Computed values

With DFT-PBEsol, we obtain for Ir3Ru4 (P3m1) (at 12 GPa) a lattice constant a of 2.679 Å, a lattice constant c of 29.83 Å, a density of 17.57 g/cm³, a mean distance to the nearest neighbour of 2.611 Å, a shortest distance from Ru to its first shell of neighbours of 2.574 Å and a longest distance from Ru to its first shell of neighbours of 2.679 Å.

With DFT-PBEsol, we obtain for VSnS4 (P3m1) a net magnetic moment of 0.17 μB per atom.

Calculations on PdCo4Fe5 (P4/mmm) with DFT-PBEsol yield a formation energy of -0.01 eV per atom.

With DFT-PBEsol, we obtain for Al2YTiO6 (P4/mmm) a net magnetic moment of 0.10 μB per atom.

With DFT-PBEsol, we obtain for FeAgO2 (R-3m) (+1.5% uniaxial strain along [1-100]) a lattice constant a of 2.846 Å, a lattice constant c of 18.77 Å, a density of 7.490 g/cm³, a mean distance to the nearest neighbour of 1.966 Å, a shortest distance from Ag to its first shell of neighbours of 2.136 Å and a longest distance from Ag to its first shell of neighbours of 2.136 Å. Experimentally, unstrained FeAgO2 (delafossite, R-3m) has a = 3.039, c = 18.59 Å (powder, Guinier camera XRD) and a density of 6.39 g/cm³ (single crystal, Berman balance in toluene).

With PET-MAD-S 1.6 (machine-learned potential), we obtain for rock-salt PbSe (Fm-3m) a longitudinal speed of sound in a polycrystal of 3.094 km/s, a transverse speed of sound in a polycrystal of 1.655 km/s and an elastic Debye temperature of 178.0 K. In experiments on it, the longitudinal speed of sound is 3200 m/s (300 K, ultrasonic pulse-echo), the transverse speed of sound is 1750 m/s (300 K, ultrasonic pulse-echo) and the Debye temperature is 156 K (0 K).

Calculations on ordered Sn0.2Si0.8C (P3m1) with HSE06@PBE yield a calculated smallest direct gap of 3.418 eV.

Calculations on Zr2Hf2C3N (R3m) (+3% uniaxial strain along [0001], other dimensions held) with DFT-PBEsol yield a calculated band gap of 0.00 eV.

Calculations on PbMnCl6 (R3) (on the lattice of MnGeCl6) with DFT (LDA) yield a net magnetic moment of 0.37 μB per atom.

Calculations on CaCu5-type Cu5Y (-0.5% biaxial strain in the (0001) plane) with DFT (LDA) yield a volume of 13.8 Å³ per atom. Experiment gives unstrained Cu5Y (P6/mmm) a volume of 14.76 Å³/atom (diffraction).

Calculations on RuAg (P-6m2) with r²SCAN+rVV10 yield a density of states within about 0.4 eV of the Fermi level of 1.275 states/eV per atom.

With r²SCAN+rVV10, we obtain for ReMoS3Se (P3m1) a net magnetic moment of 0.14 μB per atom.

With PBEsol0, we obtain for NbInO4 (I-4m2) (on the lattice of ScNbO4) a calculated band gap of 3.94 eV.

With DFT-PBE, we obtain for CaPb2Cl6 (I4/mmm) a hole mass (harmonic mean over directions) of 2.246 m_e.

Calculations on ordered Ge0.75Si0.25 (P-4m2) (+1.5% shear strain between [100] and [001]) with GFN1-xTB (tight binding) (remark: without LO-TO splitting) yield a highest zone-center phonon frequency of 322 cm⁻¹.

With DFT-PBE, we obtain for InAl2P2Sb (P3m1) a calculated band gap of 0.43 eV.

Calculations on orthorhombic tridymite (SiO2) (C2221) (-0.8% uniaxial strain along [100]) with non-SCC DFTB (tight binding) yield a lowest optical phonon at the zone centre (negative if imaginary) of 59.45 cm⁻¹.

With DFT-PBE, we obtain for WMgSrBaO6 (F-43m) a lattice constant a of 8.103 Å, a density of 6.607 g/cm³ and a mean distance to the nearest neighbour of 2.145 Å.

With DFT (LDA), we obtain for AlV (P-6m2) (-0.75% biaxial strain in the (0001) plane) a calculated band gap of 0.00 eV.

Calculations on MoSi3C4 (P3m1) with DFT (LDA) (remark: doubtful: it includes the strain energy of another functional's geometry) yield a formation energy of -0.02 eV per atom.

Calculations on La2Ru3Pt3B4 (P6/mmm) (-3% biaxial strain in the (10-10) plane) with DFT-PBEsol yield a density of states within about 0.4 eV of the Fermi level of 0.414 states/eV per atom, an energy relative to the unstrained cell of 27.83 meV/atom and a mean in-plane stress, positive in tension of -11.62 GPa.

With DFT-PBE, we obtain for YLiF4 (R-3m) a mean electron effective mass of 0.61 electron masses.

Calculations on ordered AlSb0.25As0.75 (P-43m) with PBE+D3 yield a bulk modulus of 64 GPa.

With DFT-r2SCAN, we obtain for Cs4As3Cl3 (Cm) (-1% biaxial strain in the (001) plane) a volume of 41.7 Å³ per atom.